First-principles data

Task: estimate the DFT code (PBE-D4) result for STF-framework SiGeO4 at a temperature of 365 K and a pressure of 6 bar (5% Cl2 in N2).
Answer: selectivity S 175

Q: What does r²SCAN give for LaScCu2 (P4/mmm)?
A: The atomic volume is 20 Å3/atom.

Q: What does PBE give for the Ti2Cd (001) surface (I4/mmm, #139)?
A: The surface energy γ is 1.4 J/m².

Task: estimate the r²SCAN result for CaRe4Al8 (I4/mmm).
Answer: ΔH_f -0.3 eV atom⁻¹

Q: What does PBEsol give for 1 um Ga3InAs4 (dopant conc. 3E+16 cm-3)?
A: The mixing enthalpy ΔH_mix relative to the binaries is 17.3 meV/atom.

Q: What does VASP (RPBE) give for the Ir(111) surface?
A: The lowest second-layer exchange energy is 0.00 eV, the OH adsorption energy minus the scaling prediction is 0.03 eV, the oxygen reduction overpotential is 0.998 V and the U_diss is 1.16 V.

Q: What does RPBE give for the NdNiRuGe2 (001) surface (P4/nmm, #129)?
A: The E_ads(C) from RPBE is 2.61 eV, the E_ads(O) from RPBE is -0.78 eV and the RPBE adsorption energy difference E_ads(C) − E_ads(O) is 3.39 eV.

Q: What does band alignment in G0W0 (on r2SCAN's bands) give for the InAsO4 (100) surface (I41/amd, #141)?
A: The E_vac − E_VBM at the G0W0 level is 9.92 eV and the EA (G0W0, most stable surface) is 5.29 eV.

Q: What does PBEsol give for Li2MoO4 (P21/c, #14)?
A: The volumetric mass density is 3.12 g/cm3.
Experimentally, Li2MoO4 (R-3) has a density of 3.03 g/cm³ (single crystal).

Q: What does r2SCAN+rVV10 give for PtAu (R-3m, #166)?
A: The calculated band gap is 0.0 eV.
Experiment gives Au0.5Pt0.5 (alloy) a band gap of 0 eV (metallic, no gap).

Q: What does DD-RSH-CAM, with the vacuum from r2SCAN+rVV10 give for the Ba4ZnN3F (110) surface (I4mm, #107)?
A: The DD-RSH-CAM ionization potential is 2.58 eV and the electron affinity (EA) from the DD-RSH-CAM hybrid functional is 1.43 eV.

Task: estimate the r²SCAN result for ordered PtBr1.5Cl0.5 (P21, #4).
Answer: ΔH_f -0.4 eV atom⁻¹

Task: estimate the band alignment in G0W0 (on r2SCAN's bands) result for the double perovskite Ba2CdTeO6 (110) surface.
Answer: E_vac − E_VBM at the G0W0 level 7.62 eV and EA (G0W0, most stable surface) 4.17 eV

Task: estimate the a learned potential, on a structure that the potential relaxed and DFT didn't result for Tl2MoO6 (I-42m).
Answer: V_MLIP (MLIP-relaxed geometry, not DFT-relaxed) 13.63 Å3/atom, ΔE_f with both energy and relaxation from an ML potential instead of DFT -1.272 eV atom⁻¹ and MLIP energy above competing phases (MLIP-relaxed structure, no DFT relaxation) 55 meV/atom

Task: estimate the PBE result for the CoO2 (0001) surface (P-3m1, #164).
Answer: WF 7.6 eV

Task: estimate the r2SCAN+rVV10 result for Ba4Ge4H (P21/m).
Answer: net magnetization 0.0 μB per atom

Q: What does r²SCAN give for LaCoGe (P4/nmm, #129)?
A: The volumetric mass density is 7.14 g/cm3 and the DOS at the Fermi level is 0.44 per eV per atom.

Q: What does r2SCAN+rVV10 give for Hf2Te (I4/mmm, #139)?
A: The atomic volume is 22 Å3/atom.

Task: estimate the r²SCAN result for Rb2SbF5 (Cmcm, #63).
Answer: atomic volume 19 Å3/atom

Q: What does PBE give for B1 CeN?
A: The atomic volume is 16 Å3/atom.
Experimentally, CeN (Fm-3m) has a volume of 15.73 Å³/atom (diffraction).

Task: estimate the r²SCAN result for ScTiCu4 (P4/mmm, #123) (remark: the magnetic order is undecided).
Answer: largest atom-resolved magnetic moment 0.36 μB, saturation magnetic polarisation J_s 0.00 T, magnitude of the spin polarisation of the Fermi-level density of states 0.0 % and energy by which FM order is favored over the best competing order -3 meV per magnetic atom

Task: estimate the VASP (PBEsol with hybrid band edges) result for WS2 with Ta impurities at 10^19.2 cm⁻³, grown at 700 °C under conditions corresponding to 0 on a scale from anion-poor (0) to anion-rich (1).
Answer: decimal logarithm of the hole number density per cubic centimetre 17.83 and thermodynamic supersaturation -0.539 eV

Task: estimate the PBE result for the fluorite-type AuAl2 (331) surface.
Answer: surface energy γ 1.1 J/m²

Q: What does r2SCAN+rVV10 give for PtTi2Te4 (C2/m, #12)?
A: The atomic volume is 24 Å3/atom.